First-principles data

Crystal	Space group	Case	Functional	Remark	Highest zone-center phonon [cm-1]	experimental value
ZnCd2SeTe2	I-4m2	-	PET-MAD-S 1.6 (machine-learned potential)	without LO-TO splitting	188	-
CdZnZrSc	I4/mmm	-	PET-MAD-S 1.6 (machine-learned potential)	without LO-TO splitting	237	-
fluorite CaF2	-	+2.25% shear strain between [110] and [001]	AM05	without LO-TO splitting	317	unstrained CaF2 (fluorite, Fm-3m): highest zone-centre phonon = 320 cm⁻¹ (Raman spectroscopy)
CoLuH6	R-3m	on the lattice of LaCoH6	r²SCAN	without LO-TO splitting	1954	-
Ti2GeSi2	Immm	-	HSE	without LO-TO splitting	471	-
HfSrO3	Cmcm	-1% biaxial strain in the (001) plane	GGA-PBEsol	without LO-TO splitting	820	-
AuLaSTe	R-3m	-	rVV10	without LO-TO splitting	240	-
CdMgO2	R3m	+1.2% biaxial strain in the (0001) plane	r²SCAN	without LO-TO splitting	567	-
Zn6S2Se3Te	P3m1	-	Stillinger-Weber (force field)	without LO-TO splitting	430	-
NbSrNO2	I4cm	-1% uniaxial strain along [110]	HSE	without LO-TO splitting	958	-
Sr2FeO2F2	I4/mmm	-	HSE03	without LO-TO splitting	483	-
GaAg3	Pm-3m	+1.6% biaxial strain in the (111) plane, other dimensions held	GGA-PBEsol	without LO-TO splitting	159	-